Task: estimate the r²SCAN result for Ru<sub>2</sub>HoB<sub>2</sub> (space group Fddd) (remark: 4f moments left out).
Answer: net moment 0.00 μB per atom

Task: estimate the r²SCAN+rVV10 result for the (1 3 0) surface of MgK<sub>2</sub>Se<sub>2</sub> (space group Ibam).
Answer: surface energy 0.36 J/m²

Task: estimate the r²SCAN result for the (0 0 1) surface of Ga<sub>38</sub>As<sub>33</sub> (space group P-4m2) (remark: on the second side of (001), next to Ga).
Answer: energy of H2's fragments side by side in r2SCAN -0.47 eV

Task: estimate the r²SCAN result for RuSrH<sub>8</sub> (space group I4mm).
Answer: volume 9.5 Å³ per atom

Q: What does r²SCAN give for the (4 1 -1) surface of monoclinic bismuth titanate?
A: The surface energy is 0.93 J/m².

Q: What does r²SCAN+U give for orthorhombic bismuth ferrite?
A: The largest atomic moment is 3.95 μB, the magnetisation is 0.00 T and the lead of parallel spins over the best other order is -197 meV per magnetic atom.
Experiment gives BiFeO3 (R3c) a saturation magnetisation of 0.0146 T (nanostructure, 300 K, weak ferromagnetism, nanocrystalline film, from hysteresis loop). Experiment gives BiFeO3 (rhombohedrally distorted perovskite, R3c) an ordered moment of 4.11 μB (single crystal, for Fe).

Task: estimate the the study of doping limits (r²SCAN+rVV10, against HSE06's band edges) result for In<sub>2</sub>BeMg<sub>3</sub>Li<sub>2</sub>Te<sub>8</sub> (space group P-4).
Answer: n-type doping limit below the conduction-band bottom 0.99 eV, p-type doping limit above the valence-band top 0.99 eV and lower doping limit 0.99 eV

Q: What does r²SCAN+rVV10 give for NdHSe (space group P4/nmm)?
A: The energy of formation is -1.61 eV per atom.

Q: What does r²SCAN with the RPA's correction give for a neutral N vacancy in Sr3BN3 (space group P4/mmm)?
A: The energy of a vacancy of N with the RPA's correction is 2.54 eV.

Q: What does r²SCAN+U give for Ti<sub>4</sub>Fe<sub>3</sub>CaO<sub>12</sub> (space group Im-3)?
A: The energy of formation is -2.78 eV per atom.

Q: What does r²SCAN give for AlCu<sub>3</sub>Lu<sub>2</sub>S<sub>6</sub> (space group P31m)?
A: The density is 5.48 g/cm³, the energy above competing phases is 73 meV/atom and the cohesive energy is 4.75 eV/atom.

Q: What does r²SCAN give for MgPt2Cu (space group P4/mmm)?
A: The net moment is 0.00 μB per atom.

Task: estimate the r²SCAN result for VTi<sub>2</sub>N<sub>3</sub> (space group P6<sub>3</sub>/mmc).
Answer: density 5.69 g/cm³, energy above competing phases 81 meV/atom, cohesive energy 6.40 eV/atom and states at Fermi level 0.36 per eV per atom

Task: estimate the LDA result for Ni5SiBi (space group Cmcm).
Answer: volume 13.0 Å³ per atom

Task: estimate the MS2 result for Be<sub>5</sub>CuZr<sub>3</sub> (space group P-62m).
Answer: density 5.11 g/cm³ and states at Fermi level 0.60 per eV per atom

Task: estimate the r²SCAN+U result for the (1 0 0) surface of Mo<sub>2</sub>MgO<sub>4</sub> (space group Fd-3m) (remark: may be polar).
Answer: surface energy 1.89 J/m²

Q: What does r²SCAN+rVV10 give for Hg<sub>5</sub>Os<sub>3</sub>Re<sub>2</sub>Ti<sub>6</sub> (space group Pmmm)?
A: The energy of formation is -0.40 eV per atom.

Task: estimate the r²SCAN result for Ba<sub>2</sub>GeN<sub>2</sub> (space group P4<sub>2</sub>/mbc).
Answer: density 5.62 g/cm³, energy above competing phases 33 meV/atom and cohesive energy 4.21 eV/atom

Q: What does r²SCAN give for CrPSe<sub>3</sub> (space group C2/m)?
A: The density is 4.42 g/cm³, the energy above competing phases is 71 meV/atom, the cohesive energy is 3.30 eV/atom and the states at Fermi level is 0.21 per eV per atom.

Task: estimate the r²SCAN+rVV10 result for CrZnP<sub>2</sub>S<sub>6</sub> (space group P2<sub>1</sub>).
Answer: net moment 0.00 μB per atom

Task: estimate the r²SCAN+rVV10 result for AuLa<sub>5</sub>Te<sub>4</sub> (space group C2/m).
Answer: density 7.03 g/cm³, energy above competing phases 15 meV/atom, cohesive energy 5.13 eV/atom and states at Fermi level 0.62 per eV per atom

Q: What does r²SCAN+U give for MoTaO<sub>4</sub> (space group Cmmm)?
A: The largest atomic moment is 1.72 μB, the magnetisation is 0.00 T and the lead of parallel spins over the best other order is -72 meV per magnetic atom.

Q: What does RPBE give for the (0001) surface of Rh<sub>3</sub>Mg<sub>2</sub>Sb<sub>2</sub> (space group R3m)?
A: The adsorption energy of H by RPBE is -0.68 eV.

Task: estimate the r²SCAN result for the (01-12) surface of Ti2Se3S (space group R-3m) (remark: on the TiSeS side of (01−12), O next to Ti, H to S and Ti).
Answer: barrier to splitting adsorbed H2O in r2SCAN 0.74 eV and transition-state energy for splitting H2O in r2SCAN -0.01 eV

Q: What does r²SCAN give for TiSc<sub>2</sub>O<sub>5</sub> (space group P2<sub>1</sub>/c)?
A: The shear modulus is 71 GPa and the Young's modulus is 187 GPa.

Task: estimate the r²SCAN result for interstitial H in Y6Nb3C8 (space group P-31m).
Answer: binding energy of one added H atom 1.40 eV, volume that one added H atom takes up -1.4 Å³ and change of the cell's net moment with one H atom added -0.85 μB

Q: What does r²SCAN give for Pt2Ti9N8 (space group R-3m)?
A: The energy of formation is -1.75 eV per atom.

Q: What does r²SCAN give for the (12-32) surface of GaNi<sub>3</sub>Mg<sub>2</sub> (space group R-3m) (nonmagnetic calculation)?
A: The surface energy is 1.75 J/m².

Q: What does r²SCANh give for Al<sub>6</sub>GaIn<sub>8</sub>AgO<sub>24</sub> (space group P3m1)?
A: The energy of formation is -2.25 eV per atom.

Q: What does r²SCAN+rVV10 give for Hf<sub>8</sub>Sc<sub>12</sub>CsB<sub>4</sub>S<sub>18</sub> (space group Pmm2)?
A: The calculated band gap is 0.00 eV.

Q: What does r²SCAN+rVV10 give for the (111) surface of Y2C2Te (space group Cmcm)?
A: The surface energy is 1.13 J/m².

Q: What does r²SCAN give for Nb<sub>10</sub>Zr<sub>2</sub>Ba<sub>4</sub>O<sub>17</sub>F<sub>2</sub> (space group I4/mmm)?
A: The net moment is 0.00 μB per atom.